Benchmark for BaPr2CoS5 (I4/mcm)

Volume: calculated: r2SCAN 23.69 Å³/atom; PBE 23.51 Å³/atom | measured: 23.23 Å³/atom (diffraction)
Lattice constant c: calculated: PBE 13.51 Å | measured: 13.579 Å (diffraction)
Lattice constant a: calculated: PBE 7.915 Å | measured: 7.847 Å (diffraction)